Simulation summary

crystal  space group  system  functional  remark  result  measured
BiSbS3  P3m1  -  LDA  -  computed band gap E_g 0.46 eV  -
Bi4Sb2STe8  C2/m  -  HSE06  -  computed band gap E_g 0.58 eV  -
ZrW2MoSe8  P-6m2  -  PBE+D3(BJ)  -  average volume per atom 20.8 Å3/atom  -
Li4PCl  R-3m  biaxial ε_∥ = +1%, (0001) plane  PBEsol  -  lattice constant a 4.248 Å; cell parameter along the c axis 21.06 Å; theoretical density 1.425 g cm⁻³; average nearest-neighbor distance 2.455 Å; shortest bond length from P to its first coordination sphere 2.346 Å; maximum distance from P to its first-shell neighbors 2.487 Å  -
Ca2SbCl  P3m1  -  PET-OMat-S (machine-learned potential)  -  E_f -1.54 eV per atom  -
AlV2O4  Fd-3m  initial structure: Imma  r2SCAN+rVV10  not the ground state  DOS near E_F (about ±0.4 eV) 0.432 states/eV per atom; spin polarization near the Fermi level 99.31 %  -
MoTiSe3Te  P2_1/m  -  r2SCAN+rVV10  -  DOS near E_F (about ±0.4 eV) 0.287 states/eV per atom  -
InSbTe3  -  nanosheet, both in-plane lattice constants changed by +3%  BLYP  -  WF 4.92 eV  -
PbF2  P2_12_12_1  -  B3LYP  -  computed band gap E_g 5.93 eV  PbF2 (cubic, Fm-3m): band gap = 5.0 eV
rutile TiO2  -  -  HSEsol  -  computed smallest direct gap 3.224 eV  smallest direct gap = 3.2 eV (rutile)
ordered Sn0.5Si0.5O2  C222_1  -  PBE  -  theoretical density 3.343 g cm⁻³; average nearest-neighbor distance 1.693 Å; lattice constant a 7.432 Å; lattice constant b 7.443 Å; cell parameter along the c axis 7.571 Å; ⟨d_NN⟩ (Sn site, 4-fold coordination) 1.957 Å  -
high quartz (SiO2)  -  -  PBE0@PBE  -  computed band gap E_g 8.14 eV  SiO2 (amorphous, fused silica): band gap = 9.0 eV (298 K)
Be2Mn  P6_3/mmc  biaxial ε_∥ = -0.8%, (0001) plane  PBEsol  -  average volume per atom 8.2 Å3/atom  -
PtSe2  -  sheet  r²SCAN  -  computed smallest direct gap 1.783 eV  -
Rb2PdI6  Fm-3m  +3% uniaxial strain along [111]  r²SCAN  -  average volume per atom 41.1 Å3/atom  unstrained Rb2PdI6 (Fm-3m): volume = 38.87 Å³/atom (diffraction)
Sn2BiSb3Te8  Cm  +1.5% biaxial strain in (100), no Poisson relaxation  rev-vdW-DF2  -  computed band gap E_g 0.16 eV  -